We ran LDA (VWN) on tetragonal lanthanum copper oxyselenide (LaCuOSe) [P4/nmm, tetragonal] (under biaxial strain of -1.5% in the (110) plane, other dimensions fixed) and found that its hole mass (harmonic mean over directions) is 0.547 m_e. When LaCuOSe (P4/nmm) is measured, the hole mass is 1.6 m_e (1.7e+21 carriers per cm³, 298 K, Mg-doped, degenerate p-type, epitaxial film, free-carrier absorption).

We ran WC on L12 Ni3Pd [Pm-3m, cubic] and found that its volume is 11.6 Å³/atom.

When trigonal ZrSi4C5 [P3m1, trigonal] is calculated with GFN1-xTB (tight binding) (remark: without LO-TO splitting), the highest zone-center phonon is 826 cm-1.

We ran MACE-MPA-0 (machine-learned potential) on rhombohedral Sc2GaAlSe6 (scandium gallium aluminum selenide) [R3, rhombohedral] (remark: without LO-TO splitting) and found that its highest zone-center phonon is 281 cm-1.

We ran DFT (PBEsol) on monoclinic Ge3Si3N8 [Pm, monoclinic] (uniaxial [001] strain of -1%) and found that its hole mass (harmonic mean over directions) is 1.281 m_e, its energy relative to the unstrained cell is 0.909 meV/atom and its uniaxial stress, positive in tension is -2.430 GPa.

We ran r2SCAN meta-GGA on trigonal Cd4Se3Te [P3m1, trigonal] (uniaxial [0001] strain of +1.5%) and found that its volume is 30.6 Å³/atom.

When hexagonal carborundum (SiC) [P6_3/mmc, hexagonal] (8 GPa) is calculated with rev-vdW-DF2, the volume is 12.5 Å³/atom. In the lab, SiC (R3m) at ambient pressure shows a volume of 10.34 Å³/atom (diffraction).

When 1T-platinum(IV) selenide [P-3m1, trigonal] ((0001) biaxial strain, ε = -1.5%) is calculated with rev-vdW-DF2 (remark: without LO-TO splitting), the highest zone-center phonon is 223 cm-1.

When orthorhombic KLiTa2O6 (potassium lithium tantalum oxide) [Pmm2, orthorhombic] (uniaxially strained by +1.6% along [010], zero transverse strain) is calculated with MACE-MPA-0 (machine-learned potential), the energy relative to the unstrained cell is 3.259 meV/atom and the uniaxial stress, positive in tension is 4.928 GPa.

When tetragonal Mg4SnGe (magnesium tin germanide) [P4/mmm, tetragonal] is calculated with SevenNet-l3i5 (machine-learned potential), the lowest optical phonon at the zone centre (negative if imaginary) is 81.18 cm⁻¹.

We ran DFT (PBEsol) on monoclinic In2Ga3P2As3 [Cm, monoclinic] and found that its volume is 23.6 Å³/atom.

When hexagonal Co-Ag-Al compound Co2AgAl [P-6m2, hexagonal] is calculated with MACE-MPA-0 (machine-learned potential), the bulk modulus is 138 GPa.

When monoclinic Cs2ClBr [C2/m, monoclinic] is calculated with DFT (PBEsol), the electron effective mass is 0.38 m_e.

We ran DFT (PBEsol) on an atomically thin sheet of aluminium nitride (AlN) and found that its electron affinity is 2.06 eV.

We ran PET-OMAD-S (machine-learned potential) on orthorhombic NaC8 (sodium carbide) [Fddd, orthorhombic] and found that its bulk modulus is 125 GPa.

We ran DFT (PBEsol) on tetragonal HfZrN2F2 [P-4m2, tetragonal] (uniaxial [110] strain of +2%) and found that its static dielectric constant is 33.7.